{"compound": "CSe₂", "space_group": "P4₂/mnm", "system": "at a pressure of 3 GPa", "method": "r2SCAN+rVV10", "volume [Å³ per atom]": 23.8}
{"compound": "TlTe", "space_group": "I4/mcm", "method": "DFT-PBEsol", "volume [Å³ per atom]": 31.4, "measured": "TlTe (P42/nmc): volume = 31.97 Å³/atom (diffraction)"}